r2SCAN+D4 gives a Sr2CdTeO6(010) slab in C2/m, #12 (11.5 Å thin film) a calculated Eg (direct) of 1.941 eV. In experiments on bulk Sr2CdTeO6 (P21/c), the band gap is 3.8 eV (powder, diffuse reflectance).
rVV10 predicts that substitutional Br on the Te site (BrTe) (site 1 of 4) in Sn5Te7 in P-3m1, #164 (1 in every 21 substituted) has an average DOS within approximately ±0.4 eV of the Fermi level of 0.585 states/eV per atom.
DFT-PBEsol gives ordered AlAs0.6P0.2Sb0.2 in Cm, #8 an average volume per atom of 23.5 Å3/atom.
DFT (r2SCAN) gives Mg2IrZn2 in C2/c, #15 an a-axis length of 9.695 Å, a cell length b of 4.848 Å, a lattice parameter c of 7.048 Å, a mass density of 7.951 g/cm^3, an average distance from each atom to its closest neighbor of 2.648 Å and a lattice parameter β (conventional cell) of 110.4 deg.
PBEsol+DMFT predicts that a neutral Ti vacancy (site 1 of 2) in Ti2Mn2Rh2GaAl in P-4m2 (32-atom cell) has a largest long-lived d-shell local moment in the paramagnetic state of 3.336 μ_B and a maximum short-time (τ = 0) d-shell moment of 3.528 μ_B.
hybrid DFT (HSE06) gives an A15 W(110) slab (15.1 Å thin film) a calculated band-gap energy of 0.00 eV. In the lab, bulk W (β, Pm-3n) shows a band gap of 0 eV (a metal, no gap).
DFT-PBEsol gives substitutional Ge on the Al site (GeAl) in Ca2PdAl3 in R-3m, #166 (1 in every 12 substituted) an average DOS within approximately ±0.4 eV of the Fermi level of 0.481 states/eV per atom.
hybrid DFT (HSE06) gives the (110) surface of Cs2TcBr6 in Fm-3m (11.1 Å film) a calculated band-gap energy of 0.00 eV.
DFT (LDA) predicts that a neutral Ag vacancy in Ca3PdAg2 in P4/mmm (24-atom cell) has an average DOS within approximately ±0.4 eV of the Fermi level of 0.571 states/eV per atom.
DFT-PBEsol gives Sn substituting for Mg (13-fold site) in Mg6PtGa2 in P31m (1 in 36) (remark: doubtful) an energy of substitution of 0.09 eV.
DFT-PBEsol predicts that a scheelite LuNbO4(001) slab in I41/a, #88 (5.4 Å thin film) has a surface formation energy of 0.92 J m⁻².
DFT (r2SCAN) predicts that a Fe3Co2Ni2(11-20) slab in R3m, #160 (4.9 Å thin film) has a magnetic moment of 2.05 μ_B/atom.
hybrid DFT (HSE06) gives the (0001) surface of IrPt3Ni3 in R-3 (8.6 Å film) a magnetic moment of 0.84 μ_B/atom.
DFT-PBEsol gives a Ca4ZnAl(110) slab in P4/mmm, #123 (7.8 Å thin film) a workfunction of 3.08 eV.
hybrid DFT (HSE06) predicts that La2Si2O7 in P43212 has a calculated band-gap energy of 6.24 eV.
DFT-PBEsol predicts that neutral antisite Sn on the Ge sublattice (SnGe) (site 2 of 3) in SnGe3Si10 in Cm, #8 (28-atom simulation cell, with respect to the elemental phases) has an E_f of 0.35 eV.
DFT (LDA) gives the (100) surface of YCoSi in P4/nmm (3.9 Å film) an average DOS within approximately ±0.2 eV of the Fermi level of 0.797 states/eV per atom.
r2SCAN+SOC predicts that AuAl in P4/nmm, #129 has an average DOS within approximately ±0.4 eV of the Fermi level of 0.254 states/eV per atom.
DFT-PBEsol gives Fe2CuAl3 in P4/mmm, #123 (remark: without LO-TO splitting) a maximum zone-center phonon frequency (no LO-TO splitting) of 380 1/cm.
PET-MAD-S 1.6 (machine-learned potential) gives P substituting for N (site 1 of 3) in YScN2 in C2 (1 in 24) an energy of substitution of 2.35 eV.
TM gives a neutral vacant P site (VP) (site 1 of 4) in ordered In0.875Ga0.125P0.5As0.5 in R3m, #160 (48-atom host supercell) (remark: doubtful: the moment doesn't fit the electron count, so bands are partly filled on this k-mesh) a total spin moment per cell of 0.889 μ_B and a maximum site-projected spin moment of 0.093 μ_B.
hybrid DFT (HSE06) predicts that a K2HOCl(010) slab in P21/m, #11 (8.3 Å thin film) has a calculated band-gap energy of 4.89 eV.
DFT-PBEsol gives substitutional Se on the O site (SeO) (site 3 of 4) in Ba2WO5 in Pnma, #62 (1 in every 20 substituted) an energy of substitution of 3.91 eV.
HSE12 predicts that a Be6NiZn(11-20) slab in R-3m, #166 (3.7 Å thin film) has a calculated band-gap energy of 0.00 eV.